Calculated properties

When unstrained ZnTe (P63mc) is measured, the volume is 27.59 Å³/atom (diffraction). Within bond-order (force field), hexagonal zinc telluride [P63mc] (+3% uniaxial strain along [0001]) is found to have a volume of 28 Å³ per atom.

trigonal intermetallic NiCu3Ag2 [P-3m1] (+1% uniaxial strain along [0001]) was studied in r2SCAN+SOC, where its volume equals 13 Å³ per atom.

Within hybrid DFT (HSE06), GeSi7 [Cm] (-0.8% biaxial strain in the (001) plane) is found to have a volume of 20 Å³ per atom.

trigonal Al3PN2 [P3m1] was studied in DFT (r2SCAN), where its volume equals 13 Å³ per atom.

Within HSE06+D3, C3IN [P21/m] is found to have a volume of 23 Å³ per atom.

rhombohedral CIn4Cl6O [R3m] was studied in r2SCAN+D3(BJ), where its volume equals 30 Å³ per atom.

As measured, MgSiO3 (R-3) has a volume of 8.75 Å³/atom (diffraction). akimotoite (magnesium metasilicate) [R-3] was studied in DFT (r2SCAN), where its volume equals 9 Å³ per atom.

trigonal ordered Sn0.25Ge0.625Si0.125 [P3m1] (+3% uniaxial strain along [0001]) was studied in PET-OMat-S (machine-learned potential), where its volume equals 27 Å³ per atom.